Computed values

| Crystal | Space group | System | measured | Theory | Remark | Result |
|---|---|---|---|---|---|---|
| Rh₆WMoTi₈ | I4/mmm, No. 139 | - | - | r2SCAN | - | calculated band-gap energy 0.00 eV |
| V₂HfC₂ | Immm, No. 71 | - | - | HSE06 | - | near-Fermi-level density of states (DOS, window half-width ≈ 0.2 eV) 0.262 states/eV per atom; arithmetic mean of the Voigt and Reuss shear moduli 161.2 GPa; E_VRH 388.7 GPa; Hill-averaged Poisson ratio 0.205; vL (polycrystal) 7.141 km/s; polycrystalline transverse sound velocity 4.349 km/s |
| UCu2As2 | P-3m1 | - | - | PBEsol | - | magnetic moment per atom 0.40 μB/atom |
| AuCuPd₄ | C2/m, No. 12 | - | - | PBEsol+DMFT | - | maximum long-time d-shell magnetic moment in the paramagnetic phase 0.090 Bohr magnetons; maximum equal-time d-shell moment 0.666 Bohr magnetons; QP mass enhancement 1.129 |
| Mn₃SrO₄ | P4/mmm, No. 123 | - | - | MACE-MPA-0 (machine-learned potential) | - | elastic stiffness coefficient c44 12.32 GPa; Hill-averaged Poisson ratio 0.288 |
| ZnHgAs2P2 | C2 | C2 order with 50% unlike pairs | - | PBEsol | - | calculated density 6.212 g/cm³; average distance from each atom to its closest neighbor 2.373 Å; cell parameter a 9.032 Å; unit-cell parameter b 7.325 Å; cell parameter along the c axis 8.910 Å; lattice parameter β (conventional cell) 119.9 ° |
| cadmium sulphate | C2/c, No. 15 | - | CdSO4 (Pmn21): volume = 12.12 Å³/atom (diffraction) | PBEsol | - | atomic volume 13.8 Å3/atom |
| coesite (SiO2) | C2/c | +2% biaxial strain in the (100) plane | unstrained SiO2 (C2/c): volume = 11.38 Å³/atom (diffraction) | PBEsol | - | atomic volume 12.0 Å3/atom |
| fcc tantalum | - | - | - | r2SCAN | - | near-Fermi-level density of states (DOS, window half-width ≈ 0.2 eV) 1.107 states/eV per atom; mean Fermi velocity ⟨vF⟩ 5.850 10⁵ m/s |
| GaCuU | P-62m, No. 189 | - | - | PBEsol | - | elastic stiffness coefficient c13 99.94 GPa; elastic stiffness coefficient c33 192.7 GPa; elastic stiffness coefficient c44 59.21 GPa; maximum spin magnetic moment on a single atom 1.927 Bohr magnetons; Hill-averaged Poisson ratio 0.344; vL (polycrystal) 3.786 km/s |
| Pb₂TlKBr₆ | R3, No. 146 | - | - | HSE06 | - | calculated minimum direct band gap 3.183 eV; median optical transition energy 6.472 eV |
| Pd₃Cu₃V₂ | Fmmm, No. 69 | - | - | r2SCAN+rVV10 | - | near-Fermi-level density of states (DOS, window half-width ≈ 0.2 eV) 0.695 states/eV per atom; spin polarization around the Fermi energy 84.83 %; maximum spin magnetic moment on a single atom 2.173 Bohr magnetons |
| SnPd₆Hf | P4/mmm, No. 123 | - | - | PBEsol | - | near-Fermi-level density of states (DOS, window half-width ≈ 0.2 eV) 0.182 states/eV per atom |
| AuAgV₄S₈ | Cm, No. 8 | P = 4.5 GPa | - | rSCAN | - | near-Fermi-level density of states (DOS, window half-width ≈ 0.4 eV) 0.555 states/eV per atom |
| C₁₄H₄Te₁₂ | P2₁, No. 4 | - | - | PET-OMat-S+D3(BJ) (machine-learned potential) | - | lowest optical-branch frequency at the BZ center (negative for an imaginary mode) 17.43 cm⁻¹ |
| In₄CuAu₂ | R-3m, No. 166 | - | - | r2SCAN | - | E_form -0.21 eV atom⁻¹ |
| Mo5Cr3 | P4/mmm | - | - | r2SCAN | - | near-Fermi-level density of states (DOS, window half-width ≈ 0.2 eV) 0.633 states/eV per atom |
| CsClF | I4/mmm, No. 139 | - | - | PBEsol | without LO-TO splitting | highest Γ-point phonon frequency 407 cm⁻¹ |
| CuCo₄Se₈ | F-43m, No. 216 | under biaxial strain of +1% in the (111) plane | - | HSE06 | - | calculated band-gap energy 0.00 eV |
| TaZr₃C₂ | Pm, No. 6 | - | - | r2SCAN | - | near-Fermi-level density of states (DOS, window half-width ≈ 0.4 eV) 0.660 states/eV per atom |
| MnLiKCl₆ | P312, No. 149 | - | - | HSE06 | - | E_form -1.41 eV atom⁻¹ |
| Ru₂ScLaO₆ | R3, No. 146 | - | - | revTPSS | - | near-Fermi-level density of states (DOS, window half-width ≈ 0.2 eV) 0.469 states/eV per atom; spin polarization around the Fermi energy -92.94 %; maximum spin magnetic moment on a single atom 0.843 Bohr magnetons |
| Co6Al5Ga3 | Pm | Pm order with 75% unlike pairs | - | r2SCAN | - | E_form -0.33 eV atom⁻¹ |
| CuCsF₄ | P4/mmm, No. 123 | - | - | SevenNet-0 (machine-learned potential) | without LO-TO splitting | highest Γ-point phonon frequency 506 cm⁻¹ |
| FeSn | P6/mmm | on the lattice of FeGe | unstrained FeSn (B35, P6/mmm): ordered moment = 1.5 μB (for Fe, 77 K) | PBEsol | - | near-Fermi-level density of states (DOS, window half-width ≈ 0.2 eV) 0.929 states/eV per atom; spin polarization around the Fermi energy -69.49 %; maximum spin magnetic moment on a single atom 1.185 Bohr magnetons; uniaxial magnetocrystalline anisotropy constant Ku (positive for easy axis) 0.802 MJ/m³; orbital moment m_orb of the most strongly magnetic element 0.050 Bohr magnetons |
| silver | Im-3m, No. 229 | uniaxially strained by +3.6% along [001], zero transverse strain | - | optB88-vdW | - | near-Fermi-level density of states (DOS, window half-width ≈ 0.2 eV) 0.282 states/eV per atom; mean Fermi velocity ⟨vF⟩ 13.96 10⁵ m/s |
| ditantalum silicide | I4/mcm, No. 140 | - | - | r2SCAN | - | atomic volume 16.0 Å3/atom |
| FeGa | Pm-3m | on the lattice of AgGa | - | GAM | - | magnetic moment per atom 1.47 μB/atom |
| Pt₆IrMn | I4/mmm, No. 139 | under biaxial strain of -1.2% in the (001) plane | - | HISS | - | magnetic moment per atom 0.29 μB/atom |
| NiPdK₂H₆ | P-3m1, No. 164 | - | - | r2SCAN | - | E_form -0.25 eV atom⁻¹ |
| NiAs-type scandium monotelluride | P6₃/mmc, No. 194 | -2.4% strain applied along the [11-20] axis | - | LDA | - | near-Fermi-level density of states (DOS, window half-width ≈ 0.2 eV) 0.869 states/eV per atom; mean Fermi velocity ⟨vF⟩ 2.876 10⁵ m/s |
| RhRuHf₄ | P4/mmm, No. 123 | - | - | HSE06 | - | near-Fermi-level density of states (DOS, window half-width ≈ 0.2 eV) 0.487 states/eV per atom |